TASK predicts that cadmium incorporated on the silicon sublattice (Cd<sub>Si</sub>) (site 2 of 2) in orthorhombic SiO<sub>2</sub> [Ibam] (16.7% Cd doping) has a reflectance at 589 nm of 6.659 %, a refractive index at 589 nm of 1.450, an extinction coefficient at 589 nm of 0.460, a refractive index at 193 nm of 1.547 and an extinction coefficient at 193 nm of 0.004.
DD-RSH-CAM predicts that a neutral potassium vacancy (V<sub>K</sub>) (11-fold site) in orthorhombic K<sub>7</sub>NbAs<sub>4</sub> [Pmn2<sub>1</sub>] (24-atom supercell) has a net spin moment of the cell of 1 μB and a largest spin moment on one atom of 0.108 μB.
TM predicts that Pd substituting for Co (site 1 of 5) in FeCo4 [P-6m2] (12.5% Pd) has a density of states within about 0.4 eV of the Fermi level of 1.004 states/eV per atom, a spin polarisation near the Fermi level of -56.55 %, a net spin moment of the cell of 16.92 μB and a largest spin moment on one atom of 2.597 μB.
HSE12 predicts that the (0 1 0) facet of cubic PdSe<sub>2</sub> [Pa-3] (9.0-Å-thick slab) (remark: doubtful: the k-mesh, or the interpolation on it, may be too coarse) has a work function of 4.97 eV. In the lab, PdSe2 (puckered pentagonal layered, Pbca) shows a work function of 4.88 eV (film, 20 layers, Kelvin probe force microscopy).
r2SCAN predicts that the (1 0 0) facet of orthorhombic MgSn<sub>2</sub>Sb<sub>2</sub> [Cmc2<sub>1</sub>] (7.1-Å-thick slab) has a density of states within about 0.2 eV of the Fermi level of 0.203 states/eV per atom.
r2SCAN+SOC predicts that the (0 0 1) facet of monoclinic Ca<sub>4</sub>PdIn [C2/c] (5.6-Å-thick slab) has a density of states within about 0.2 eV of the Fermi level of 0.661 states/eV per atom.
r2SCAN+D3(BJ) predicts that chlorine incorporated on the sulfur sublattice (Cl<sub>S</sub>) in monoclinic Cu<sub>2</sub>HgSnS<sub>2</sub>Se<sub>2</sub> [C2] (1/8 substitution) has a substitution energy of 0.33 eV.
r2SCAN gives M'-LuTaO4 [P2/c] a lattice constant a of 5.055 Å, a lattice constant b of 5.426 Å and a lattice constant c of 5.232 Å. As measured, LuTaO4 (P2/c) has a = 5.237, b = 5.424, c = 5.058 Å (M'-type fergusonite, P2/a, ceramic, P2/a setting, powder XRD, on the paper's own axes).
LDA predicts that a neutral Sn vacancy in BaSrZn2Sn2 [P-3m1] (24-atom cell) has a density of states within about 0.4 eV of the Fermi level of 0.389 states/eV per atom.
TM predicts that Au substituting for Pt in HfCoPt2 [P4/mmm] (25% Au) has a density of states within about 0.4 eV of the Fermi level of 0.394 states/eV per atom, a spin polarisation near the Fermi level of -59.67 %, a net spin moment of the cell of 0.830 μB and a largest spin moment on one atom of 0.591 μB.
PBEsol gives neutral zinc on the silver site (Zn<sub>Ag</sub>) in tetragonal Zr<sub>4</sub>AgZn [P4/mmm] (supercell size: 24 atoms, reference: pure elements) a formation energy of -0.01 eV.
HSE06 predicts that the (100) surface of Cd2ZnTe3 [C2] (13.5 Å film) has an ionization potential of 5.76 eV.
HSE06 gives the neutral W vacancy (V_W) (site 1 of 2) in TiNbW2N4 (titanium niobium tungsten nitride) [Amm2] (simulation box of 24 atoms) a density of states within about 0.4 eV of the Fermi level of 0.164 states/eV per atom.
r2SCAN predicts that In3Ga2Te3Se2 [I4/mmm] has a formation energy of -0.37 eV per atom.
LDA gives Y2Cu8Al3Ga [P-4m2] (remark: doubtful: it includes the strain energy of another functional's geometry) an energy of mixing from YCu4Al2 and YCu4Ga2 in the I4/mmm structure of -3.181 meV/atom.
PBEsol gives the (1 0 0) facet of tetragonal SrCa<sub>2</sub>Pd<sub>2</sub> [P4/mbm] (15.8-Å-thick slab) a work function of 2.95 eV.
MS1 predicts that gallium incorporated on the tin sublattice (Ga<sub>Sn</sub>) in a sheet of HfMoSn<sub>2</sub>Se<sub>8</sub> (1/6 substitution) (remark: doubtful: it includes the strain energy of another functional's geometry) has a substitution energy of -0.01 eV.
PBEsol predicts that lead incorporated on the aluminum sublattice (Pb<sub>Al</sub>) in hexagonal Zr<sub>5</sub>AlSn<sub>3</sub> [P6<sub>3</sub>/mcm] (1/4 substitution) has a density of states within about 0.4 eV of the Fermi level of 0.643 states/eV per atom.
r2SCAN predicts that yttrium incorporated on the barium sublattice (Y<sub>Ba</sub>) in orthorhombic BaSc<sub>2</sub>ZrO<sub>6</sub> [Pmn2<sub>1</sub>] (1/4 substitution) has a substitution energy of 0.13 eV.
PBEsol gives tetragonal TaTiRu<sub>4</sub>Rh<sub>2</sub>Al<sub>4</sub> [I4mm] a formation energy of -0.76 eV per atom.
r2SCAN gives the (1 0 0) facet of monoclinic Cd<sub>5</sub>S<sub>2</sub>Se<sub>3</sub> [C2] (18.9-Å-thick slab) a calculated smallest direct gap of 1.024 eV.
HSE06 predicts that tetragonal Nb<sub>2</sub>MnSi<sub>2</sub> [P4/mbm] (remark: not the ground state; doubtful: it includes the strain energy of another functional's geometry) has a formation energy of -0.61 eV per atom.
HSEsol predicts that a neutral lead vacancy (V<sub>Pb</sub>) in a sheet of BaPbI (24-atom supercell) has a largest spin moment on one atom of 0.187 μB.
r2SCAN gives a neutral iridium vacancy (V<sub>Ir</sub>) (10-fold site) in monoclinic Y<sub>5</sub>Ir<sub>3</sub> [Cc] (32-atom supercell) a mean outward shift of the defect site's first shell of neighbours of 0.036 Å and a largest shift of a host atom of 0.158 Å.
HSE06 predicts that sulfur incorporated on the tellurium sublattice (S<sub>Te</sub>) in a sheet of WTe<sub>2</sub> (1/24 substitution) has a calculated widest gap near the Fermi level of 1.538 eV and a calculated gap between filled and empty levels of 1.538 eV.
PBEsol predicts that a (100) thin film of Sr<sub>2</sub>Ni<sub>3</sub> (about 8 Å thick, with europium in place of the outermost strontium) has a work function of 3.12 eV.
r2SCAN+D3(BJ)-ATM predicts that aluminum incorporated on the magnesium sublattice (Al<sub>Mg</sub>) (next to 3 S and 1 Te) in trigonal MgZn<sub>3</sub>S<sub>2</sub>Te<sub>2</sub> [P3m1] (1/6 substitution) has a calculated gap between filled and empty levels of 0.000 eV.
PBEsol+DMFT predicts that the (11-20) facet of trigonal TiVN [P3m1] (8.7-Å-thick slab) has a largest lasting moment of a d shell in the paramagnet of 0.969 μB, a largest instantaneous moment of a d shell of 2.090 μB and a mass enhancement of the quasiparticles of 1.673.
HSE06 gives cadmium incorporated on the sodium sublattice (Cd<sub>Na</sub>) in cubic NaInGe [F-43m] (1/8 substitution) a density of states within about 0.4 eV of the Fermi level of 0.118 states/eV per atom.
WC predicts that orthorhombic BaSrZn<sub>2</sub>O<sub>4</sub> [Amm2] has a formation energy of -2.25 eV per atom.
TM gives tetragonal Mn<sub>2</sub>CuCoSe<sub>4</sub> [P-42m] (remark: doubtful) a density of states within about 0.4 eV of the Fermi level of 0.371 states/eV per atom, a spin polarisation near the Fermi level of 91.72 % and a largest spin moment on one atom of 3.713 μB.
HSE06 predicts that tetragonal Y<sub>2</sub>SiS [I4<sub>1</sub>/amd] has a density of states within about 0.4 eV of the Fermi level of 0.143 states/eV per atom.